{"compound": "orthorhombic Nd2NiPd", "space_group": "Pnma, orthorhombic", "method": "r2SCAN", "remark": "4f levels left out", "calculated band gap [eV]": 0.00}
{"compound": "cubic Pt3Ga7", "space_group": "Im-3m, cubic", "system": "(110) surface", "method": "r2SCAN", "work function [eV]": 4.30}
{"compound": "SmPtP", "space_group": "P-6m2", "system": "(0001) surface", "method": "r2SCAN", "work function [eV]": 2.14}
{"compound": "hexagonal zinc telluride", "space_group": "P63mc, hexagonal", "method": "HSE06+D3", "net magnetic moment [μB/atom]": 0.00}
{"compound": "BaSc6Sb4", "space_group": "I4/mmm", "method": "PBE", "net magnetic moment [μB/atom]": 0.00}
{"compound": "ThRuSi", "space_group": "P4/nmm", "method": "PBE", "calculated band gap [eV]": 0.00}
{"compound": "bis(dimethylamino)methylsilane at 100 °C", "method": "B3LYP-D3(BJ)", "reaction energy on oxide [eV]": -0.80}
{"compound": "hexagonal Ba3Al5", "space_group": "P63/mmc, hexagonal", "system": "(0001) surface", "method": "PBE", "work function [eV]": 2.41}
{"compound": "chalcopyrite-type ZGP", "method": "HSE06+D3", "net magnetic moment [μB/atom]": 0.00}
{"compound": "orthorhombic BaTm2O4", "space_group": "Pnma, orthorhombic", "method": "r²SCAN, with faces that a learned potential relaxed and DFT didn't", "formation energy of a 5 nm particle, from slabs that a learned potential relaxed and DFT didn't [eV per atom]": -3.536}
{"compound": "tetragonal Rh4Pt2AuBe3", "space_group": "P4mm, tetragonal", "method": "PBEsol", "volume [Å³/atom]": 12.3}
{"compound": "monoclinic YWN3", "space_group": "Cc, monoclinic", "method": "r2SCAN", "density [g/cm³]": 8.52, "cohesive energy [eV/atom]": 6.47}
{"compound": "Li2TiO3", "space_group": "C2/m", "method": "HSE06", "calculated band gap [eV]": 4.70}
{"compound": "Si(111) terminated with 2/3 CH3 and 1/3 I under −3% strain", "method": "PBEsol", "remark": "counted from the hydrogen-terminated face", "added surface stress [N/m]": -0.811}
{"compound": "KAs4O6Br", "space_group": "P6/mmm", "method": "vdW-DF3-opt2", "net magnetic moment [μB/atom]": 0.00}
{"compound": "Nb-doped MoSe2 (10^20.7 cm⁻³) grown at 1100 °C with an anion share of 0.6", "method": "VASP (PBEsol with hybrid band edges)", "log10 of the holes per cm³": 20.70, "acceptor level [eV]": 0.147, "supersaturation [eV]": -0.0432}
{"compound": "monoclinic Rb2CdBr6", "space_group": "P21/c, monoclinic", "method": "r²SCAN+rVV10", "formation energy [eV/atom]": -1.25}
{"compound": "WS2, doped with 10^20.7 cm⁻³ Nb, grown at 1100 °C with anion share 1 and 10^−4 bar of hydrogen, annealed at 600 °C", "method": "HSE06 with charged-cell correction", "remark": "hydrogen from H2 or its compound with the anion, whichever gives it the lower chemical potential", "acceptor level [eV]": 0.177}
{"compound": "tetragonal LuUO4", "space_group": "P4/mmm, tetragonal", "method": "r2SCAN", "calculated band gap [eV]": 0.00}
{"compound": "orthorhombic YCoC2", "space_group": "Amm2, orthorhombic", "system": "(100) surface", "method": "RPBE", "adsorption energy of whole N2 in RPBE [eV]": -0.65}
{"compound": "C15 LaOs2", "method": "r2SCAN", "density [g/cm³]": 14.98, "cohesive energy [eV/atom]": 6.75, "states at Fermi level [per eV per atom]": 1.07}
{"compound": "cubic Ca3AsN", "space_group": "Im-3, cubic", "method": "r2SCAN", "volume [Å³/atom]": 21.3, "experimental value": "Ca3AsN (Pnma): volume 21.54 Å³/atom (diffraction)"}
{"compound": "tetragonal KTlF4", "space_group": "P4/mmm, tetragonal", "method": "HSE06", "calculated band gap [eV]": 3.95}
{"compound": "Ni2SbTe2", "space_group": "P63mc", "method": "r2SCAN", "density [g/cm³]": 7.68, "energy above competing phases [meV/atom]": 36, "cohesive energy [eV/atom]": 3.50, "states at Fermi level [per eV per atom]": 0.47}
{"compound": "hexagonal Sc3Mn3SiAs2", "space_group": "P-62m, hexagonal", "method": "r2SCAN", "net magnetic moment [μB/atom]": 0.92}
{"compound": "boehmite (aluminium oxyhydroxide)", "space_group": "Cmc21, orthorhombic", "method": "r²SCAN+rVV10", "formation energy [eV/atom]": -2.54, "experimental value": "formation enthalpy -996.1 kJ/mol, or -2.581 eV/atom (calorimetry)"}
{"compound": "orthorhombic Au2CrO6", "space_group": "Ccce, orthorhombic", "method": "r²SCAN+U", "net magnetic moment [μB/atom]": 0.00}
{"compound": "ThRuSi3", "space_group": "I4mm", "system": "(110) surface", "method": "r²SCAN+rVV10", "work function [eV]": 4.19}
{"compound": "orthorhombic BaNiC2", "space_group": "Amm2, orthorhombic", "system": "(100) surface, no spin", "method": "r2SCAN", "work function [eV]": 1.95}
{"compound": "GaIn3As4 at −2% strain", "method": "VASP (mBJ)", "radiative coefficient B [10⁻¹⁰ cm³/s]": 0.467, "log10 of the direct hole Auger coefficient Cp [cm⁶/s]": -27.77, "height of the lowest X or L valley [eV]": 0.497}
{"compound": "tetragonal LaY", "space_group": "P4/nmm, tetragonal", "system": "(102) surface", "method": "PBE", "surface energy [J/m2]": 0.82}
{"compound": "tetragonal Th2Hg", "space_group": "I4/mcm, tetragonal", "system": "(211) surface", "method": "PBE", "work function [eV]": 3.60}